compound & symmetry & case & theory & remark & volume [Å³/atom] & experiment \\
\hline
CaAgTeF & P4/nmm, no. 129 & ε_[001] = +0.5%, uniaxial & PET-MAD-S 1.6 (machine-learned potential) & - & 21.0 & - \\
C16H15 & P-1, no. 2 & 1 GPa & r2SCAN+D4 & doubtful: the cell isn't fully relaxed & 8.1 & - \\
Li10SiP2Se12 & P42mc & +1% uniaxial strain along [100] & HSE & - & 22.5 & - \\
lutetium nickel silicide LuNi3Si2 & P6/mmm, no. 191 & - & GGA-PBEsol & - & 13.3 & - \\
Mn3Sn intermetallic & Fm-3m, no. 225 & ε_[001] = -1.5%, uniaxial & OFR2 & not the ground state & 14.1 & unstrained Mn3Sn (P63/mmc): volume = 15.77 Å³/atom (diffraction) \\
calcium magnesium tin oxide CaMgSn2O6 & Pmn2_1, no. 31 & - & MACE-MPA-0 (machine-learned potential) & - & 12.1 & - \\
Co3AsO8 & R-3m, no. 166 & 5 GPa & PET-OMat-S (machine-learned potential) & - & 10.2 & - \\
titanium zirconium oxide Ti2ZrO6 & P-3m1, no. 164 & - & GGA-PBEsol & - & 9.7 & - \\
C16H12N8Se2 & P-1, no. 2 & 3 GPa & PET-MAD-S 1.6+D3(BJ) (machine-learned potential) & - & 9.1 & - \\
Ti2Mo2Ru intermetallic & I4/mmm, no. 139 & - & MACE-MPA-0 (machine-learned potential) & - & 15.5 & - \\
MgLi2SiS4 & I-42m, no. 121 & - & SCAN & - & 19.9 & - \\
calcium palladium oxide CaPdO3 & P6_3/mmc, no. 194 & - & r²SCAN & - & 12.6 & - \\
Ti3Nb3Pb2 intermetallic & R32, no. 155 & - & PET-OMat-S (machine-learned potential) & - & 19.1 & - \\
Ti2WS2Se4 & P3m1, no. 156 & - & rev-vdW-DF2 & - & 21.0 & - \\
barium copper oxide BaCu2O4 & I4_1/a, no. 88 & - & r²SCAN & - & 13.3 & - \\
ZrTa6Nb2 intermetallic & P-3m1, no. 164 & - & GGA-PBEsol & - & 18.0 & - \\
Nb & Cccm & - & r²SCAN & - & 18.5 & Nb (Im-3m): volume = 17.98 Å³/atom (diffraction) \\
BaAu2AlSn & P4/nmm & at 2 GPa & TM & - & 23.1 & - \\
MoAl2 intermetallic & P6_422, no. 181 & - & MACE-MPA-0 (machine-learned potential) & - & 15.3 & - \\
Hf4C3S & Cmmm, no. 65 & - & MACE-MPA-0 (machine-learned potential) & - & 13.6 & - \\
CrGeF4 & C2/c & - & GGA-PBEsol & not the ground state & 13.9 & - \\
Ca2ZnSb2 & C2/m & +1% biaxial strain in the (010) plane & HSE & - & 28.1 & - \\
Mn2Co3Pt4Ni3 intermetallic & P2/m, no. 10 & - & MACE-MPA-0 (machine-learned potential) & - & 13.1 & - \\
potassium iron oxide KFeO3 & R-3, no. 148 & - & MACE-MPA-0+D3(BJ) (machine-learned potential) & - & 14.3 & - \\